As measured, ScAl2 (Fd-3m) has a formation enthalpy of -141.6 kJ/mol (reaction calorimetry). With PBEsol, we obtain for C15 ScAl2 in Fd-3m an enthalpy of formation of -0.49 eV per atom.

Experimentally, HfP (P63/mmc) has a density of 9.78 g/cm³ (X-ray). With r²SCAN, we obtain for HfP in Fm$\bar{3}$m, no. 225 a mass density of 9.76 g/cc, an E$_{hull}$ (compound itself excluded from the hull) of 76 meV/atom, a cohesive energy of 6.23 eV per atom and a DOS at E$_{F}$ of 0.40 per eV per atom.

With r²SCAN+rVV10, we obtain for ZnRbAs in P4/nmm, no. 129 a volume of 25.5 Å^3/atom.

Calculations on Be2PdS3 in P-4m2 with derived from HSE06 and from r²SCAN's bands fitted to HSE06's (with spin-orbit coupling) yield a calculated E$_{g}$^SOC of 2.03 eV.

Calculations on HgCaBa in I4mm, no. 107 with PBEsol yield a total magnetic moment per atom of 0.00 μB/atom.

With r²SCAN, we obtain for NiAs-type AlP in P63/mmc a minimum over directions of the r2SCAN phonon-limited resistivity ρ at 300 K of 24.59 μΩ cm.

Calculations on K2NaNb2O2(PO4)3 in Cc with HSE06 yield a calculated band gap E$_{g}$ of 3.13 eV.

Calculations on NaMgAs in P4/nmm with DD-RSH-CAM with spin-orbit coupling yield a calculated bandgap difference (lowest direct − fundamental, DD-RSH-CAM) of 0.00 eV.

With HSE06, we obtain for Mo$_{2}$ZnMgO$_{8}$ in C2/m, no. 12 a calculated min. direct gap of 5.11 eV.

Calculations on LuI$_{2}$Br in C2/m, no. 12 with r²SCAN+rVV10 yield an effective mass of electrons of 1.05 mₑ.

With PET-MAD, in a cluster expansion on structures that the potential relaxed and DFT didn't, we obtain for MgBaSbAs in I4/mmm, no. 139 (pair: As Sb) (remark: or higher) a complete disordering temperature (MLIP-based cluster expansion) of 4000 K.

Calculations on La$_{5}$NS$_{4}$ in R$\bar{3}$m, no. 166 with phonons alone in r²SCAN, at 300 K yield an electron λ$_{mfp}$ (300 K, r2SCAN) of 6.5 nm.

In experiments on CuSrSeF (P4/nmm), the volume is 18.25 Å³/atom (diffraction). With r²SCAN, we obtain for CuSrSeF in P4/nmm, no. 129 a volume of 18.1 Å^3/atom.

Calculations on Bi$_{3}$IrRh$_{2}$Zr$_{3}$ in P3m1, no. 156 with r²SCAN+rVV10 yield a m*$_{DOS}$,e of 0.39 mₑ, a m*$_{e}$ along the lightest axis of 0.44 mₑ, a maximum directional electron effective mass of 0.51 mₑ, an energy separation to the next conduction band at the CBM of 0.74 eV, a hole DOS mass of 1.41 mₑ and a lowest hole effective mass in any crystal direction of 0.47 mₑ.

When Cs3Sb (Fm-3m) is measured, the density is 4.4 g/cm³ (cubic). Calculations on cubic Cs$_{3}$Sb in Fm$\bar{3}$m, no. 225 with r²SCAN+rVV10 yield a mass density of 4.61 g/cc, an E$_{hull}$ (compound itself excluded from the hull) of 5 meV/atom and a cohesive energy of 1.86 eV per atom.

With HSE06, we obtain for Ti$_{6}$Rb$_{2}$O$_{13}$ in C2/m, no. 12 an enthalpy of formation of -3.05 eV per atom.

Calculations on Cs2NiO2 in I4/mmm with r²SCAN+rVV10 yield a total magnetic moment per atom of 0.00 μB/atom.

Calculations on Sn$_{2}$CrLiSe$_{6}$ in C2/m, no. 12 with r²SCANh yield a r2SCANh band gap of 1.32 eV and an E$_{g}$,dir − E$_{g}$ (r2SCANh) of 0.00 eV.

Calculations on S$_{3}$O$_{8}$ in P1, no. 1 with HSE06 yield a calculated band gap E$_{g}$ of 6.42 eV.

Calculations on TlNaBr$_{4}$ in I$\bar{4}$2m, no. 121 with r²SCAN+rVV10 yield an ε$_{s}$ of 7.6.

Calculations on KLi2As in Pmmn with r²SCAN yield a maximum zone-center phonon frequency without the nonanalytic correction of 449 cm-1, a wavenumber of the most intense Raman band of 289 cm-1, a Raman efficiency of the most intense line above 50 cm⁻¹ of 1478.7 10⁻⁹ per cm and steradian, a total Raman efficiency S$_{tot}$ for shifts above 50 cm⁻¹ without LO lines of 2771.8 10⁻⁹ per cm and steradian and an area of the strongest Raman peak normalized to the total area above 50 cm⁻¹ (LO phonons omitted) of 53 %.

With Boltzmann transport at a constant relaxation time (r²SCAN's bands fitted to HSE06's, with spin-orbit coupling), we obtain for NaH in Fm$\bar{3}$m, no. 225 (temperature: 600, bands: hse06, doping: 20) a p-type Seebeck coefficient S (CRTA, p = 10²⁰ cm⁻³, T = 600 K) of 432 μV/K, a conductivity effective mass at a hole concentration of 10²⁰ cm⁻³ and 600 K of 1.47 mₑ, a Fermi surface complexity factor at 600 K for a hole concentration of 10²⁰ cm⁻³ of 9.7, a maximum p-type power factor at 600 K (τ = 10 fs) of 108.1 μW/(cm K²), a doping-optimized p-type power factor along the most favorable axis at 600 K for a 10 fs scattering time of 108.1 μW/(cm K²) and a peak σS² along the most favourable axis relative to σS² along the least favourable axis at equal p-type doping (600 K) of 1.0.

Calculations on Tl4WO5 in P-1 with r²SCAN, on the structure from HSE06 yield a high-frequency dielectric constant calculated with r2SCAN of 6.43.

With r²SCAN, we obtain for BiMg$_{4}$LiSb$_{2}$ in R$\bar{3}$m, no. 166 a volume of 26.0 Å^3/atom.